Simulation summary

| crystal | symmetry | case | functional | result | expt. |
|---|---|---|---|---|---|
| rock-salt LiCl | #225 | at a pressure of 7.5 GPa | GGA-PBEsol | unit-cell parameter a 4.810 angstrom; ρ_calc 2.530 g/cm^3; average nearest-neighbor distance 2.405 angstrom; smallest first-neighbour distance of chlorine 2.405 angstrom; maximum first-shell Cl–neighbour separation r_max 2.405 angstrom; volumetric strain -14.13 % | LiCl (Fm-3m) at ambient pressure: density 2040 kg/m³; LiCl (cF8, Fm-3m) at ambient pressure: a = 5.13 Å |
| W | Im-3m | - | GGA-PBEsol | unit-cell parameter a 3.156 angstrom; ρ_calc 19.42 g/cm^3; average nearest-neighbor distance 2.733 angstrom; mean nearest-neighbour (NN) distance of tungsten for a coordination number of 8 2.733 angstrom | a = 3.165 Å (bcc, 298 K), density 19.3 g/cm³ (bcc, wire) |
| half-Heusler ScNiSb | - | - | GGA-PBEsol | unit-cell parameter a 6.036 angstrom; ρ_calc 6.809 g/cm^3; average nearest-neighbor distance 2.614 angstrom | a = 6.07 Å (X-ray diffraction) |
| wurtzite BeO | - | - | GGA-PBEsol | unit-cell parameter a 2.695 angstrom; c-axis length 4.376 angstrom; ρ_calc 3.018 g/cm^3; average nearest-neighbor distance 1.645 angstrom; closest interatomic contact involving beryllium 1.645 angstrom | a = 2.698, c = 4.376 Å (wurtzite), density 3000 kg/m³ (300 K) |
| hexagonal ScAuGe | #186 | ε_biax = -1.5% in the (0001) plane | GGA-PBEsol | unit-cell parameter a 4.245 angstrom; c-axis length 6.871 angstrom; ρ_calc 9.741 g/cm^3; average nearest-neighbor distance 2.632 angstrom; smallest first-neighbour distance of germanium 2.545 angstrom; maximum first-shell Ge–neighbour separation r_max 3.196 angstrom | unstrained ScAuGe (P63mc): a = 4.308, c = 6.846 Å (diffraction) |
| tetragonal ordered Ga0.25Al0.75N | #115 | - | GGA-PBEsol | unit-cell parameter a 3.119 angstrom; c-axis length 8.795 angstrom; ρ_calc 4.010 g/cm^3; average nearest-neighbor distance 1.901 angstrom; smallest first-neighbour distance of aluminum 1.892 angstrom; maximum first-shell Al–neighbour separation r_max 1.900 angstrom | - |
| trigonal AlBP2 | #156 | ε_biax = -0.5% in the (11-20) plane | GGA-PBEsol | unit-cell parameter a 3.475 angstrom; c-axis length 5.959 angstrom; ρ_calc 2.648 g/cm^3; average nearest-neighbor distance 2.072 angstrom; smallest first-neighbour distance of phosphorus 1.971 angstrom; maximum first-shell P–neighbour separation r_max 2.361 angstrom | - |
| hexagonal TiB2 | - | +2.4% strain applied along the [1-100] axis | GGA-PBEsol | unit-cell parameter a 3.071 angstrom; c-axis length 3.170 angstrom; ρ_calc 4.516 g/cm^3; average nearest-neighbor distance 1.955 angstrom; smallest first-neighbour distance of titanium 2.361 angstrom; maximum first-shell Ti–neighbour separation r_max 2.388 angstrom | unstrained TiB2 (P6/mmm): a = 3.025, c = 3.226 Å (X-ray powder diffraction), density 4.5 g/cm³ (pore-free) |
| cubic Cr | #229 | - | GGA-PBEsol | unit-cell parameter a 2.812 angstrom; ρ_calc 7.765 g/cm^3; average nearest-neighbor distance 2.435 angstrom; smallest first-neighbour distance of chromium 2.435 angstrom; maximum first-shell Cr–neighbour separation r_max 2.435 angstrom | a = 2.885 Å (annealed, X-ray diffraction), density 7150 kg/m³ (at STP) |
| Nb2CAs MAX phase | - | - | GGA-PBEsol | unit-cell parameter a 3.302 angstrom; c-axis length 11.89 angstrom; ρ_calc 8.070 g/cm^3; average nearest-neighbor distance 2.323 angstrom | a = 3.31, c = 11.9 Å (MAX phase), density 8.025 g/cm³ (theoretical density from lattice parameters) |
| alpha-MoB2 | #191 | at a pressure of 4 GPa | GGA-PBEsol | unit-cell parameter a 3.007 angstrom; c-axis length 3.264 angstrom; ρ_calc 7.639 g/cm^3; average nearest-neighbor distance 1.952 angstrom; smallest first-neighbour distance of molybdenum 2.383 angstrom; maximum first-shell Mo–neighbour separation r_max 2.383 angstrom | MoB2 (AlB2 type, P6/mmm) at ambient pressure: a = 3.05, c = 3.113 Å (high-temperature form); MoB2 (hexagonal, P6/mmm) at ambient pressure: density 7.78 g/cm³ (theoretical density) |
| NbRu2Al | Fm-3m | at 12 GPa | GGA-PBEsol | unit-cell parameter a 6.035 angstrom; ρ_calc 9.731 g/cm^3; average nearest-neighbor distance 2.613 angstrom; smallest first-neighbour distance of niobium 2.613 angstrom; maximum first-shell Nb–neighbour separation r_max 2.613 angstrom; volumetric strain -4.265 % | NbRu2Al (Fm-3m) at ambient pressure: a = 6.135 Å (diffraction) |
| rock-salt SnTe | - | - | GGA-PBEsol | unit-cell parameter a 6.278 angstrom; ρ_calc 6.612 g/cm^3; average nearest-neighbor distance 3.139 angstrom | a = 6.321 Å (rock salt, powder X-ray diffraction), density 6.451 g/cm³ (cubic, single crystal, 250 K) |
| ZnTe | - | ε_biax = -0.5% in the (111) plane | GGA-PBEsol | unit-cell parameter a 6.052 angstrom; ρ_calc 5.783 g/cm^3; average nearest-neighbor distance 2.619 angstrom; smallest first-neighbour distance of zinc 2.619 angstrom; maximum first-shell Zn–neighbour separation r_max 2.625 angstrom; strain along the (111) plane normal 0.385 % | unstrained ZnTe (cubic, F-43m): density 5.636 g/cm³ (single crystal, 298 K); unstrained ZnTe (zincblende, F-43m): a = 6.102 Å |
| cubic AuIn2 | #225 | at a pressure of 8 GPa | GGA-PBEsol | unit-cell parameter a 6.346 angstrom; ρ_calc 11.09 g/cm^3; average nearest-neighbor distance 2.748 angstrom; smallest first-neighbour distance of indium 2.748 angstrom; maximum first-shell In–neighbour separation r_max 2.748 angstrom; volumetric strain -8.383 % | AuIn2 (CaF2 type, Fm-3m) at ambient pressure: a = 6.51 Å; AuIn2 (Fm-3m) at ambient pressure: density 10.3 g/cm³ |
| tetragonal CuAl4 | #139 | - | GGA-PBEsol | unit-cell parameter a 2.821 angstrom; c-axis length 18.76 angstrom; ρ_calc 3.815 g/cm^3; average nearest-neighbor distance 2.680 angstrom | - |
| γ-TiAl | P4/mmm | -1.6% uniaxial strain along [110] | GGA-PBEsol | unit-cell parameter a 2.783 angstrom; c-axis length 4.056 angstrom; ρ_calc 3.957 g/cm^3; average nearest-neighbor distance 2.783 angstrom; smallest first-neighbour distance of titanium 2.783 angstrom; maximum first-shell Ti–neighbour separation r_max 2.841 angstrom | TiAl (tetragonal P4/mmm): a = 2.831, c = 4.067 Å (phase in multiphase Ta-doped Ti-Al alloy, XRD Rietveld refinement); unstrained TiAl (γ, L1_0, P4/mmm): density 3.837 g/cm³ |
| NaCl-type NaBr | - | - | GGA-PBEsol | unit-cell parameter a 5.916 angstrom; ρ_calc 3.301 g/cm^3; average nearest-neighbor distance 2.958 angstrom; smallest first-neighbour distance of bromine 2.958 angstrom; maximum first-shell Br–neighbour separation r_max 2.958 angstrom | a = 5.96 Å (cubic, single crystal), density 3.203 g/cm³ (rock salt, 298 K, X-ray density) |
| δ′-NbN | #194 | - | GGA-PBEsol | unit-cell parameter a 2.958 angstrom; c-axis length 5.509 angstrom; ρ_calc 8.505 g/cm^3; average nearest-neighbor distance 2.194 angstrom | a = 2.967, c = 5.538 Å (B8_1); NbN (cubic, Fm-3m): density 8.47 g/cm³ (298 K) |
| hexagonal close-packed Re | - | at a pressure of 6 GPa | GGA-PBEsol | unit-cell parameter a 2.737 angstrom; c-axis length 4.423 angstrom; ρ_calc 21.55 g/cm^3; average nearest-neighbor distance 2.718 angstrom; smallest first-neighbour distance of rhenium 2.718 angstrom; maximum first-shell Re–neighbour separation r_max 2.737 angstrom | Re (P63/mmc) at ambient pressure: a = 2.76, c = 4.458 Å (293 K); Re (hcp, P63/mmc) at ambient pressure: density 21.03 g/cm³ |
| tetragonal TiTaRu2 | #123 | - | r²SCAN | unit-cell parameter a 3.105 angstrom; c-axis length 6.257 angstrom; ρ_calc 11.86 g/cm^3; average nearest-neighbor distance 2.683 angstrom | - |
| zinc-blende BN | - | - | rev-vdW-DF2 | unit-cell parameter a 3.620 angstrom; ρ_calc 3.474 g/cm^3; average nearest-neighbor distance 1.568 angstrom; closest interatomic contact involving boron 1.568 angstrom | a = 3.615 Å (cubic (fcc)), density 3.43 g/cm³ (c-BN, diamond-like) |
| β-cristobalite SiO2 | #122 | at a pressure of 4 GPa | r²SCAN | unit-cell parameter a 4.628 angstrom; c-axis length 7.285 angstrom; ρ_calc 2.558 g/cm^3; average nearest-neighbor distance 1.611 angstrom; smallest first-neighbour distance of oxygen 1.611 angstrom; maximum first-shell O–neighbour separation r_max 1.611 angstrom | SiO2 (amorphous, fused quartz glass) at ambient pressure: density 2.2 g/cm³ (293 K); SiO2 (β-cristobalite, I-42d) at ambient pressure: a = 5.07, c = 7.17 Å |
| tetragonal ZrNi2Si2 | #139 | - | GGA-PBEsol | unit-cell parameter a 3.733 angstrom; c-axis length 9.634 angstrom; ρ_calc 6.551 g/cm^3; average nearest-neighbor distance 2.374 angstrom | a = 3.75, c = 9.68 Å (diffraction) |